Simulation summary

LDA (VWN) run on Te (Pm-3m), started as R-3m finished: density of states within about 0.2 eV of the Fermi level = 0.601 states/eV per atom, mean Fermi velocity = 15.37 10⁵ m/s
DFT-PBEsol run on AlFe4Zr (Pmma, no. 51), ferromagnetic configuration finished: net magnetic moment = 1.0 μB/atom
DFT-PBE run on Al2BaO6Zr (P4/mmm, no. 123) finished: density = 5.816 g/cm³, mean distance to the nearest neighbour = 2.019 Å, lattice constant a = 3.783 Å, lattice constant c = 7.551 Å, mean distance from the Zr site to its 12 nearest neighbours = 2.542 Å
SevenNet-l3i5 (machine-learned potential) run on ordered CuInS1.5Se0.5 (C2, no. 5), biaxially strained by -1.5% in the (001) plane finished: volume = 22 Å³/atom
PET-OMat-S+D3(BJ) (machine-learned potential) run on ordered KAgSe0.5Te0.5 (P4mm, no. 99), under uniaxial strain of +2.4% in the [001] direction, other dimensions fixed finished: energy relative to the unstrained cell = 2.363 meV/atom, uniaxial stress, positive in tension = 1.120 GPa
DFT (LDA) run on CdO2Sn (P4/nmm, no. 129) finished: formation energy = -1.3 eV/atom
DFT-PBEsol run on titanium nitride, biaxially strained by +1% in the (110) plane (remark: without LO-TO splitting) finished: highest zone-center phonon frequency = 528 cm-1
HSE06@PBE run on ordered Cd0.5Hg0.5BeS2 (P3m1, no. 156), +1.5% [0001] uniaxial strain finished: calculated band gap = 1.7 eV
DFT-PBEsol run on tantalum nitride (P6_3/mmc, no. 194) finished: volume = 10 Å³/atom; vs expt.: volume 9.89 Å³/atom (diffraction)
DFT-HSE06 run on ordered W0.5Mo0.5O2 (P-6m2, no. 187), under uniaxial strain of +1% in the [1-100] direction, other dimensions fixed finished: calculated band gap = 0.9 eV
PBE+D3 run on SrPb (Cmcm), +2% uniaxial strain along [100] finished: density of states within about 0.2 eV of the Fermi level = 0.437 states/eV per atom, mean Fermi velocity = 4.401 10⁵ m/s, energy relative to the unstrained cell = 2.042 meV/atom, uniaxial stress, positive in tension = 0.966 GPa
DFT-PBE run on ordered InTe0.25Se0.25S0.5, 2D slab, uniaxial ΔL/L_0 = -2% along the in-plane direction orthogonal to a shortest lattice vector (remark: doubtful) finished: ionization energy = 6.0 eV
DFT (LDA) run on GeMo2PbTe6 (R3, no. 146), biaxially strained by +3% in the (0001) plane finished: density of states within about 0.2 eV of the Fermi level = 0.588 states/eV per atom, spin polarisation near the Fermi level = 32.21 %, largest spin moment on one atom = 1.635 μB
PET-OMat-S (machine-learned potential) run on ordered In0.5Ga0.25Al0.25Sb (Fmm2, no. 42) finished: formation energy = -0.1 eV/atom
HSE06@PBE run on AlGa2LuO6 (Cm, no. 8) finished: calculated band gap = 4.3 eV
DFT-PBE run on niobium phosphide (P-6m2, no. 187), biaxially strained by +0.75% in the (0001) plane finished: density of states within about 0.2 eV of the Fermi level = 0.288 states/eV per atom, mean Fermi velocity = 3.142 10⁵ m/s, energy relative to the unstrained cell = 1.492 meV/atom, mean in-plane stress, positive in tension = 1.954 GPa
PET-OMat-S (machine-learned potential) run on Heusler MnNi2Si finished: volume = 11 Å³/atom
DFT-PBEsol run on Fe2PdPt (Pmmm, no. 47) finished: net magnetic moment = 1.6 μB/atom
optB88-vdW run on HfMoSe4 (P-3m1, no. 164), biaxially strained by +0.75% in the (0001) plane finished: calculated band gap = 0.0 eV
DFT-PBE run on ordered InP0.8As0.2 (R3m, no. 160) (remark: without LO-TO splitting) finished: highest zone-center phonon frequency = 316 cm-1
DFT (LDA) run on SiSn (Fm-3m) finished: density of states within about 0.2 eV of the Fermi level = 0.536 states/eV per atom, mean Fermi velocity = 12.88 10⁵ m/s, shear modulus (Hill average) = 26.17 GPa, Young's modulus (Hill average) = 70.18 GPa, Poisson's ratio (Hill average) = 0.341, longitudinal speed of sound in a polycrystal = 4.398 km/s
DFT-r2SCAN run on ordered Sn0.3Ge0.4Si0.3 (Cm, no. 8), biaxially strained by -1% in the (001) plane finished: longest distance from Sn to its first shell of neighbours = 2.776 Å, strain normal to the (001) plane = 0.616 %
MACE-MPA-0 (machine-learned potential) run on B2CoRu (P2_1/m, no. 11) (remark: doubtful: it relaxed to a cell whose proportions differ from the given one's by over 8%; without LO-TO splitting) finished: highest zone-center phonon frequency = 645 cm-1
SevenNet-l3i5 (machine-learned potential) run on LaO6RuSr2 (R-3, no. 148) finished: volume = 15 Å³/atom